| Crystal | Symmetry | Case | Method | Remark | Result | experiment |
|---|---|---|---|---|---|---|
| K2ZrWS6 | P4/mmm | - | PBE | - | density of states within about 0.2 eV of the Fermi level 0.373 states/eV per atom | - |
| Mg4CuS5 | I4/mmm, no. 139 | - | SevenNet-0 (machine-learned potential) | - | formation energy -1.11 eV/atom | - |
| HfPd2Te4Se2 | P3m1, no. 156 | - | vdW-DF-cx | - | density of states within about 0.2 eV of the Fermi level 0.490 states/eV per atom | - |
| IrCo7 | P-6m2 | - | PET-OMat-S (machine-learned potential) | - | volume 11.5 Å³/atom | - |
| SrHBr | P4/nmm, no. 129 | on the lattice of SrHI | PBE+D3(BJ) | - | static dielectric constant 10.5 | - |
| Pb2Zn2S3Se | P3m1, no. 156 | on the lattice of Cd2Zn2S3Se | LDA | - | electron effective mass 0.47 m_e | - |
| LaLuO3 | P21/m, no. 11 | - | MACE-MPA-0+D3(BJ) (machine-learned potential) | without LO-TO splitting | highest zone-center phonon 541 cm-1 | - |
| HfZr4O10 | I4/m, no. 87 | -0.75% biaxial strain in the (001) plane | LDA | - | hole mass (harmonic mean over directions) 0.699 m_e | - |
| beta-SbO2 | - | - | LAK | - | volume 13.1 Å³/atom | volume 12.66 Å³/atom (diffraction) |
| Hf2PdH2 | I4/mmm, no. 139 | +1.5% biaxial strain in the (001) plane | PBE | - | density of states within about 0.2 eV of the Fermi level 0.701 states/eV per atom; energy relative to the unstrained cell 2.054 meV/atom; mean in-plane stress, positive in tension 1.415 GPa | - |
| TiNbO4 | Imm2, no. 44 | - | SevenNet-0 (machine-learned potential) | without LO-TO splitting | highest zone-center phonon 602 cm-1 | - |
| CoNiGeSi | Pmm2, no. 25 | +2.4% biaxial strain in the (010) plane, other dimensions held | WC | - | magnetic moment 0.09 μB/atom | - |
| MgCd3Zn2S6 | P3m1, no. 156 | - | PET-OMat-S+D3(BJ) (machine-learned potential) | without LO-TO splitting | highest zone-center phonon 386 cm-1 | - |
| β-MnO2 | - | +2.25% uniaxial strain along [110] | PBEsol | - | lattice constant a 4.428 Å; lattice constant c 2.810 Å; density 5.241 g/cm³; mean distance to the nearest neighbour 1.869 Å; shortest distance from O to its first shell of neighbours 1.861 Å; longest distance from O to its first shell of neighbours 1.920 Å | unstrained MnO2 (pyrolusite, P42/mnm): a = 4.388, c = 2.865 Å (298 K, X-ray diffraction); unstrained MnO2 (β, P42/mnm): density 5.03 g/cm³ |
| BaSr2Sn3O9 | P4/mmm | +0.8% uniaxial strain along [110] | optB88-vdW | - | calculated smallest direct gap 1.735 eV | - |
| ZrN | P63/mmc, no. 194 | - | revTPSS | doubtful | mean Fermi velocity 4.776 10⁵ m/s | - |
| NaV3Ni2O8 | Cm | - | PBE+U | - | calculated gap between filled and empty bands at the mesh's k-points, which can be wider than the band gap (0 if under 0.1 eV) 0.58 eV | - |
| BaMnAsCl | Cm | - | vdW-DF-C09 | - | electron effective mass 0.95 m_e | - |
| MoReS4 | R3m, no. 160 | - | optB88-vdW | - | formation energy -0.76 eV/atom | - |
| Rb6TlAlO6 | Cm | - | PBE | - | volume 22.2 Å³/atom | - |
| VWC2 | Pmm2, no. 25 | - | PBE | - | density of states within about 0.2 eV of the Fermi level 0.748 states/eV per atom; mean Fermi velocity 2.918 10⁵ m/s; shear modulus (Hill average) 188.7 GPa; Young's modulus (Hill average) 473.6 GPa; Poisson's ratio (Hill average) 0.255; longitudinal speed of sound in a polycrystal 7.293 km/s | - |
| Sn3ZnO4 | Fmm2, no. 42 | - | SevenNet-0+D3(BJ) (machine-learned potential) | doubtful: it relaxed to a cell whose proportions differ from the given one's by over 8% | shear modulus (Hill average) 12.28 GPa; Young's modulus (Hill average) 31.17 GPa; highest zone-centre vibration of the computed cell 506.5 cm⁻¹; energy relative to the Pmm2 order with 35% unlike pairs 1.371 meV/atom; Poisson's ratio (Hill average) 0.269 | - |
| WN | P63/mmc, no. 194 | +1.5% biaxial strain in the (0001) plane | r2SCAN | - | calculated band gap 0.00 eV | - |
| FeB-type TiSi | Pnma, no. 62 | - | PBE | without LO-TO splitting | highest zone-center phonon 448 cm-1 | - |
| BaZrO2Se | P4/mmm, no. 123 | at 2.5 GPa | PBEsol | - | change in volume -2.278 % | - |
| WZ InAs | - | - | r2SCAN | - | volume 28.5 Å³/atom | InAs (F-43m): volume 27.79 Å³/atom (diffraction) |
| GaAl3Sb4 | I212121 | - | MACE-MPA-0 (machine-learned potential) | - | energy relative to the P-4m2 order -0.435 meV/atom | - |
| In4NAs3 | Amm2 | - | PBEsol | - | density of states within about 0.2 eV of the Fermi level 0.175 states/eV per atom | - |
| TaNb2MoCo8 | R3m | -1% biaxial strain in the (0001) plane | PBEsol | doubtful | magnetic moment 0.05 μB/atom | - |
| W2S3Se | Pmc21 | - | PBE+D3(BJ) | - | energy relative to the Pmm2 order -2.013 meV/atom | - |
| SiO2 | P6222 | +2% biaxial strain in the (10-10) plane | non-SCC DFTB (tight binding) | - | energy relative to the unstrained cell 6.980 meV/atom; mean in-plane stress, positive in tension 4.286 GPa | - |
| cubic double perovskite Ba2YNbO6 | - | +1.5% uniaxial strain along [111] | PBE | - | energy relative to the unstrained cell 1.638 meV/atom; uniaxial stress, positive in tension 2.385 GPa | - |